Simulation summary

Formula & Symmetry & Case & Theory & Remark & Result & experimental value \\
\hline
CuKF$_3$ & Pm$\bar{3}$m & lithium-for-copper substitution, 1-in-7 replacement & HSE06 & doubtful: the cells may differ in a second way, such as a distortion that only some of them made, so their differences needn't come from the stated change & substitution energy -4.31 eV & - \\
ULiN$_2$ & I4$_1$/amd & (001)-oriented surface, film 8.3 angstroms in thickness & r2SCAN & - & largest spin moment on one atom 1.087 μB & - \\
In$_4$Pd$_5$Hf & P4/mmm & neutral palladium vacancy (site 2 of 3), 40-site supercell & PBEsol & - & density of states within about 0.4 eV of the Fermi level 0.379 states/eV per atom & - \\
Ti4Co3Pd & R-3m & (11-20) surface, 8.5 Å film & PBEsol & - & calculated band gap 0.00 eV & - \\
SnPd$_2$Ba$_5$ & Fmmm & neutral palladium vacancy (site 2 of 2), 32-site supercell & MS1 & doubtful: the moment doesn't fit the electron count, so bands are partly filled on this k-mesh & net spin moment of the cell 1.497 μB; largest spin moment on one atom 0.028 μB & - \\
YFeCrSi2 & I-4m2 & (100) surface, 7.7 Å film & r2SCAN & doubtful & surface energy 2.00 J/m² & - \\
MnNa$_2$SiO$_4$ & Pc & neutral interstitial manganese, 32-site supercell & PBEsol & - & net spin moment of the cell 23.07 μB; largest spin moment on one atom 4.000 μB & - \\
TiMnNa$_2$S$_4$ & P2/m & - & r2SCAN+rVV10 & - & density of states within about 0.4 eV of the Fermi level 0.249 states/eV per atom; largest spin moment on one atom 4.284 μB & - \\
Ga$_2$MnSbO$_8$ & Cmmm & - & r2SCAN & - & lattice constant a 6.325 Å; lattice constant b 6.462 Å; lattice constant c 5.985 Å & - \\
Bi$_2$La$_8$As$_3$PTe$_2$ & C2/m & - & r2SCAN+SOC & doubtful: it includes the strain energy of another functional's geometry & energy of formation -1.74 eV per atom & - \\
Zr2InAl & Pmmm & (110) surface, 7.5 Å film & AM05 & - & surface energy 1.58 J/m² & - \\
D022 Al$_3$Ta & - & niobium-for-tantalum substitution, 1-in-9 replacement & rev-vdW-DF2 & doubtful: it includes the strain energy of another functional's geometry & substitution energy -0.48 eV & - \\
Y$_2$Ge$_5$ & Pmmn & (100)-oriented surface, film 3.9 angstroms in thickness & PBEsol & - & density of states within about 0.2 eV of the Fermi level 0.338 states/eV per atom & - \\
CuAu & Pm$\bar{3}$m & - & r2SCAN+SOC & - & volume 14.4 Å³ per atom & CuAu (P4/mmm): volume = 14.39 Å³/atom (diffraction) \\
Mn$_3$Ta$_2$Si & P6$_3$/mmc & - & HSE06 & - & density of states within about 0.4 eV of the Fermi level 0.430 states/eV per atom; spin polarisation near the Fermi level -20.66 %; largest spin moment on one atom 2.573 μB & - \\
AlPd & P2$_1$3 & manganese-for-palladium substitution, 1-in-32 replacement & r2SCAN & - & density of states within about 0.4 eV of the Fermi level 0.217 states/eV per atom; spin polarisation near the Fermi level -8.59 %; net spin moment of the cell 4.245 μB; largest spin moment on one atom 3.935 μB & - \\
ordered Hf$_{0.75}$Zr$_{0.25}$S$_{0.5}$Se$_{1.5}$ & Pm & - & HSE06+D3 & - & volume 25.1 Å³ per atom & - \\
Ag4TeS5 & I4/m & - & HSE06 & - & calculated band gap 0.00 eV & - \\
ordered Hf$_{0.5}$Ti$_{0.5}$Zr$_2$Ga$_2$ & P4/m & - & r2SCAN+SOC & doubtful & density of states within about 0.4 eV of the Fermi level 1.022 states/eV per atom; largest spin moment on one atom 0.103 μB; largest orbital moment on one atom, in size 0.004 μB & - \\
AgAu$_2$ & I4/mmm & (001)-oriented surface, film 6.1 angstroms in thickness & PBEsol & - & density of states within about 0.2 eV of the Fermi level 0.311 states/eV per atom & - \\
CuNi$_{14}$Pt & Amm2 & - & r2SCAN & - & lattice constant a 8.157 Å; lattice constant b 4.986 Å; lattice constant c 8.656 Å & - \\
Y5TeSe5 & C2/m & (010) surface, 8.6 Å film & r2SCAN & - & surface energy 0.44 J/m² & - \\
Y$_8$Ge$_5$S & I$\bar{4}$ & - & HSE06 & - & density of states within about 0.4 eV of the Fermi level 0.613 states/eV per atom & - \\
YAlNb2O8 & C2 & - & PBEsol & - & mean electronic relative permittivity 5.620; long-wavelength refractive index (mean over directions) 2.371 & - \\